DFT results

When Pt2LaB (P6222) is measured, a = 5.522, c = 7.898 Å (diffraction). Pt$_{2}$LaB (space group P6$_{2}$22) was studied in DFT (r2SCAN), where its lattice constant a equals 5.554 Å and its lattice constant c equals 7.975 Å.
Gd–Sc co-doped polar o-phase Hf$_{0.5}$Zr$_{0.5}$O$_{2}$ (Pca2_1) with Gd on 6.25% and Sc on 6.25% of cation sites, compensated by vacancies on 3.12% of O sites (zero stress, one Hf$_{14}$Zr$_{14}$Gd$_{2}$Sc$_{2}$O$_{62}$ special quasirandom structure (SQS)) was studied in DFT (LDA) (remark: not checked against measurements; the polar phase is strongly distorted), where its lattice constant a equals 5.147 Å, its lattice constant b equals 5.033 Å and its lattice constant c equals 5.061 Å.
Yb-substituted wurtzite GaN (33.3% cation-site substitution) (zero stress, one Ga$_{32}$Yb$_{16}$N$_{48}$ special quasirandom structure (SQS)) was studied in hybrid DFT (HSE06) (remark: not checked against measurements), where its lattice constant a equals 3.382 Å and its lattice constant c equals 5.283 Å.
Within DFT (PBEsol), lutetium-doped AlN, rocksalt phase, doping level 33.3% of cation sites (zero stress, one Al$_{32}$Lu$_{16}$N$_{48}$ special quasirandom structure (SQS)) (remark: not checked against measurements) is found to have a lattice constant a of 4.330 Å.
Within r2SCAN+rVV10, the polar Pca2₁ phase of ZrO$_{2}$ with 3.12 cat.% Ca and compensating vacancies on 1.56% of O sites ((001) film, biaxial strain ε = 0%, one quasi-random cation arrangement in a Zr$_{31}$CaO$_{63}$ cell) (remark: not checked against measurements) is found to have a lattice constant a of 5.273 Å, a lattice constant b of 5.065 Å and a lattice constant c of 5.103 Å.
zb-AlN:Er with Er on 33.3% of cation sites (zero stress, one Al$_{32}$Er$_{16}$N$_{48}$ special quasirandom structure (SQS)) was studied in r2SCAN+rVV10 (remark: not checked against measurements), where its lattice constant a equals 4.634 Å.
Within DFT (PBEsol), the Ruddlesden-Popper form of Sr$_{4}$Ti$_{3}$O$_{10}$ ((001) film at +1% biaxial strain, space group Fmm2, the ideal Ruddlesden-Popper cell's axes a ≤ b) (remark: not checked against measurements; its symmetry isn't settled) is found to have a lattice constant a of 3.925 Å, a lattice constant b of 3.925 Å, a lattice constant c of 27.824 Å, a volume per formula unit of 214.37 Å³ and a mean bond angle at the anions that join octahedra of 176.3 degrees.
zinc blende GaN co-doped with 16.7% Zn and 16.7% Si on the cation sites (zero stress, one Ga$_{32}$Zn$_{8}$Si$_{8}$N$_{48}$ special quasirandom structure (SQS)) was studied in r2SCAN+rVV10 (remark: not checked against measurements), where its lattice constant a equals 4.445 Å.